With r²SCAN, we obtain for the Fe8Ga(40-1) surface (C2/m) a work function of 4.23 eV.

Calculations on BaCaH4 (Pnma) with r²SCAN yield a V/N of 14.8 Å3/atom.

Calculations on FeTi3O8 (Immm) with r2SCAN+U yield a shear elastic modulus of 98 GPa and a Young's modulus of 254 GPa.

Calculations on AlB2-type hafnium diboride (P6/mmm) with r²SCAN yield a V/N of 9.9 Å3/atom. In the lab, HfB2 (P6/mmm) shows a volume of 9.90 Å³/atom (diffraction).

Calculations on Mg13Cd7Zn14SiSe35 (P1) with HSEsol yield a theoretical density of 4.59 g cm⁻³.

Calculations on Ta2W3Sn (P4/nmm) with r²SCAN yield a computed band-gap energy of 0.00 eV.

Calculations on CaFeMoSb2(PO4)6 (R3) (carriers: both) with HSE (remark: without spin-orbit coupling) yield a minimum direct CB1–CB2 splitting near the CBM (HSE06, up to 5 eV) of 0.01 eV, a HSE06 hole effective mass along the lightest direction of 23.69 m_0, a largest principal hole effective mass (HSE06) of 39.17 m_0, an assured valence-band density of states effective mass at the HSE06 level of 8.75 m_0, a valence band complexity factor Nv*K* from HSE06 of 0.3 and an assured p-type complexity factor at the HSE06 level of 0.3.

Calculations on the Sr2TiGeO6(110) surface (P4/mmm) with r²SCAN yield a specific surface energy of 1.32 J/m2.

With r²SCAN, we obtain for CaB (Cmcm) a V/N of 20.3 Å3/atom.

Calculations on Pr2TeF4 (R-3m) with r2SCAN+rVV10 yield a theoretical density of 6.67 g cm⁻³ and an E_compound − E_competing phases of -12 meV per atom.

With r²SCAN, we obtain for ZnMo2O7 (P2_1) (remark: without LO-TO splitting) a maximum zone-center phonon frequency (no LO-TO splitting) of 988 1/cm.

Calculations on the Mg13InTe7Se7(10-11) surface (R3) with r²SCAN yield a specific surface energy of 0.50 J/m2.

Calculations on Na3C26(BH4)2 (P3) with r2SCAN+rVV10 yield a theoretical density of 1.84 g cm⁻³, an E_compound − E_competing phases of 11 meV per atom, an energy of cohesion of 6.14 eV per atom and an electronic density of states at the Fermi level N(EF) of 0.07 per eV per atom.

Calculations on Sc5Ir3 (P6_3/mcm) with GGA-PBEsol yield a bulk modulus B of 112 GPa.

With HSE, we obtain for Li12Mg3Zr6N14 (P-3) a computed band-gap energy of 3.13 eV.

Calculations on Ni3Pt4 (R3) with r²SCAN yield a largest atomic magnetic moment of 1.01 Bohr magnetons, a magnetic polarization J of 0.51 T, an absolute DOS spin polarization at EF of 63 % and an energetic preference for ferromagnetism over the lowest-lying alternative ordering of 82 meV per magnetic atom.